Simulation summary

Calculations on VNb2 intermetallic (I4/mmm) with HSE06 yield a wavenumber of the lowest-lying optical phonon at the Brillouin zone centre (negative if imaginary) of 153.9 cm^-1.
Calculations on CdAl4P4Te (R3m) (-2% uniaxial strain along [11-20]) with HISS yield a calculated band gap of 0.82 eV.
With AFQMC, we obtain for Al2TeSe4 (I4/m) an atomization energy per atom of 3.574 eV/atom.
Calculations on RbLiGeF6 (P312) (+1.2% shear strain between [0001] and [1-100]) with PBEsol yield an E_strain of 0.098 meV atom⁻¹ and a shear component of the stress tensor of 0.168 GPa.
Calculations on chalcostibite copper antimony disulphide (at p = 4 GPa) with r2SCAN (remark: without LO-TO splitting) yield a top zone-centre optical mode of 367 cm^-1. In experiments on CuSbS2 (chalcostibite, Pnma), the highest zone-centre phonon is 335 cm⁻¹ (film, Raman).
Calculations on K3HCl2 (P-3m1) (ε_[11-20] = +1.5%, uniaxial) with PBEsol (remark: without LO-TO splitting) yield a top zone-centre optical mode of 608 cm^-1.
With MS2, we obtain for ScHfGa6 intermetallic (P4/mmm) (remark: doubtful) a density of states within about 0.2 eV of the Fermi energy of 0.241 states/eV per atom.
Calculations on Ga3N2As (P3m1) (biaxial ε∥ = +1%, (10-10) plane) with r2SCAN+rVV10+SOC yield a V/N of 14.7 A^3/atom.
With HSE06, we obtain for La3P2Te (Immm) a calculated band gap of 0.00 eV.
With r2SCAN, we obtain for Pt6SnPb5 intermetallic (R32) (biaxial ε∥ = -2.25%, (0001) plane) a cell length a of 7.263 Å, a c of 16.81 Å, a ρ of 15.09 g/cm^3, a mean nearest-neighbor separation of 2.746 Å, a shortest center-to-vertex distance in the Pb coordination polyhedron of 2.758 Å and a longest Pb bond length in the first coordination shell of 2.865 Å.
Calculations on BaNb2O6 (barium metaniobate) (C2/m) with PBEsol yield a ΔHf of -2.95 eV/atom.
Calculations on CsLaSe2O8 (P-3m1) with BEEF-vdW yield a bulk modulus B0 of 20 GPa.